Task: estimate the r2SCAN+rVV10 result for CsBrO4 [I41/amd].
Answer: V/N 19.4 Å³ per atom
When CsBrO4 (I41/amd) is measured, the volume is 20.42 Å³/atom (diffraction).

Task: estimate the r²SCAN result for Mo3Si4 [I4/mmm].
Answer: V/N 13.7 Å³ per atom